Calculated properties

When BiI3-type samarium triiodide is calculated with r²SCAN+rVV10 (remark: 4f levels left out), the computed smallest direct band-gap energy Eg,dir is 3.27 eV.

We ran PBE0 on N2SiSr (P2_1/c) and found that its Eg (PBE0) is 4.80 eV. Experimentally, N2SiSr (P21/c) has an optical gap of 4.2 eV (roughly, at an unstated temperature).

When Al5CeNi2 (Immm) is calculated with PBE, the cell volume per atom is 17 A^3/atom. Measurements on Al5CeNi2 (Immm) find a volume of 16.70 Å³/atom (diffraction).

We ran r²SCAN+U (U by linear response) on potassium nickel trichloride (Pm-3m) (element: Ni) and found that its band-gap energy from the r²SCAN meta-GGA corrected only by its own linear-response Hubbard U is 3.53 eV.

We ran HSE06 on lanthanum scandate (R3c) and found that its computed band-gap energy is 5.9 eV. As measured, LaScO3 (Pnma) has a band gap of 6.0 eV (onset of optical conductivity).

We ran r²SCAN+U on Mg4Mn5(AsO4)6 (C2) (element: Mg) and found that its hull distance of the fully Mg-depleted structure is 109 meV/atom.

When CsSe3YZn (Cmcm) is calculated with PBE, the density ρ is 4.64 g/cm3, the decomposition energy (negative if stable) is -37 meV/atom and the cohesive energy (E_coh) is 3.75 eV atom⁻¹. In the lab, it shows a density of 4.864 g/cm³ (orthorhombic, 153 K, calculated from lattice parameters, X-ray).

We ran r²SCAN+rVV10 on KAs2Te (C2/m) (remark: the crystal is unstable) and found that its energy released on O2 uptake is 5.33 eV per molecule.

We ran r²SCAN on AuCu2Sc3Si3 (P-62m) and found that its cell volume per atom is 16 A^3/atom.

When iron(II) niobate (P4_2/mnm) is calculated with r²SCAN+U, the net magnetization is 0.0 Bohr magnetons per atom.

We ran r²SCAN+rVV10 on AlKMgO6W (P312) and found that its bulk modulus B is 68 GPa.

We ran PBE on Ni3Ge (I4/mmm) and found that its ΔHf is -0.2 eV atom⁻¹. In experiments on Ni3Ge (Pm-3m), the formation enthalpy is -117 kJ/mol.